Simulation summary

Within hybrid DFT (HSE06), Cu2SiSe3 in P21/c (+1.5% biaxial strain in the (001) plane, other dimensions held) is found to have a calculated smallest valence-to-conduction band gap at the same k-point of 2.040 eV.

Within revTPSS, O2 Ti1 in Pnma is found to have a calculated smallest valence-to-conduction band gap at the same k-point of 3.278 eV. In experiments on O2 Ti1 (anatase, I41/amd), the smallest direct gap is 3.5 eV.

In1 S1 in Pnnm (+1.5% uniaxial strain along [100]) was studied in DD-RSH-CAM, where its calculated smallest valence-to-conduction band gap at the same k-point equals 2.793 eV. Measurements on unstrained In1 S1 (orthorhombic, Pnnm) find a smallest direct gap of 2.58 eV (single crystal, 10 K, optical absorption).

Within PBEsol+D3(BJ), Ag2 Ge1 S1 Se2 in Cmc21 (+2.4% biaxial strain in the (001) plane) is found to have a calculated smallest valence-to-conduction band gap at the same k-point of 0.371 eV.

C8H8O2Te2 in P-1 (-1% biaxial strain in the (001) plane) was studied in HSE06+D3, where its calculated smallest valence-to-conduction band gap at the same k-point equals 1.230 eV.

Within PBE0-1/3, thortveitite-type In2Ge2O7 in C2/m (-2.4% biaxial strain in the (100) plane) is found to have a calculated smallest valence-to-conduction band gap at the same k-point of 5.588 eV. In the lab, unstrained In2Ge2O7 (C2/m) shows a band gap of 4.43 eV.

Sc5GaN6 in C2/m (+3% biaxial strain in the (001) plane) was studied in DFT (LDA), where its calculated smallest valence-to-conduction band gap at the same k-point equals 1.209 eV.

Within hybrid DFT (HSE06), Ge7 Si1 in P-4m2 (+3% uniaxial strain along [001]) is found to have a calculated smallest valence-to-conduction band gap at the same k-point of 0.837 eV.